Computed values

With r2SCAN+rVV10, we obtain for HoB3O6 (R-3) a bulk modulus B of 49 GPa.

Calculations on Mn5NiSi6 (P21/m, monoclinic) with r2SCAN meta-GGA yield a bulk modulus B of 109 GPa.

Calculations on BiInLi2 (Fm-3m, cubic) with r2SCAN+rVV10 yield a bulk modulus B of 35 GPa.

Calculations on CaO6SrTi2 (Cmcm, orthorhombic) with r2SCAN meta-GGA yield a bulk modulus B of 189 GPa.

With r2SCAN+U, we obtain for Y4Cu2MnFeO10 (Pm) a bulk modulus B of 142 GPa.

Calculations on Fe3O8V2 (Cmce, orthorhombic) with r2SCAN+U yield a bulk modulus B of 120 GPa.

With r2SCAN meta-GGA, we obtain for Ge4Mn3MoSm2 (Pm, monoclinic) a bulk modulus B of 84 GPa.

Calculations on CaCo2Nd (R3m, rhombohedral) with r2SCAN meta-GGA yield a bulk modulus B of 39 GPa.

Calculations on Al2MoTi5 (P-4m2, tetragonal) with DFT (PBEsol) yield a bulk modulus B of 135 GPa.

With r2SCAN+U+rVV10, we obtain for Cl6Fr4Mn (P4/m, tetragonal) a bulk modulus B of 19 GPa.

Calculations on AgGaI2Te (Cm, monoclinic) with r2SCAN+rVV10 yield a bulk modulus B of 23 GPa.

Calculations on B2In3Ir12Ta (Pn-3m, cubic) with r2SCAN meta-GGA yield a bulk modulus B of 281 GPa.

Calculations on C2HfNb (R-3m, rhombohedral) with r2SCAN meta-GGA yield a bulk modulus B of 280 GPa.

With r2SCAN meta-GGA, we obtain for FeLa2Sn4 (Amm2, orthorhombic) a bulk modulus B of 59 GPa.

With r2SCAN meta-GGA, we obtain for BLi2NO (Pmmn, orthorhombic) a bulk modulus B of 92 GPa.

With r2SCAN meta-GGA, we obtain for BaVO3 (P63/mmc) a bulk modulus B of 150 GPa.

Calculations on LiO5SbTh3 (P4/nmm, tetragonal) with r2SCAN meta-GGA yield a bulk modulus B of 124 GPa.

With r2SCAN meta-GGA, we obtain for AsCoGeRuV2 (P21/m, monoclinic) a bulk modulus B of 174 GPa.

Calculations on CuInSe4Si (I-4, tetragonal) with r2SCAN meta-GGA yield a bulk modulus B of 39 GPa.

Calculations on C9Sc2Ta7Zr2 (R-3m, rhombohedral) with r2SCAN meta-GGA yield a bulk modulus B of 253 GPa.

With r2SCAN+U, we obtain for LuNiO2 (I41/amd, tetragonal) a bulk modulus B of 154 GPa.

Calculations on Fe7Al (Im-3m) with r2SCAN meta-GGA yield a bulk modulus B of 173 GPa.

Calculations on AlGaInMnO6 (Pna21, orthorhombic) with r2SCAN meta-GGA yield a bulk modulus B of 167 GPa.

Calculations on manganese difluoride (R-3m, rhombohedral) with r2SCAN+U yield a bulk modulus B of 69 GPa. In experiments on MnF2 (P42/mnm), the bulk modulus is 88.3 GPa (single crystal, Voigt-Reuss-Hill average of measured single-crystal constants).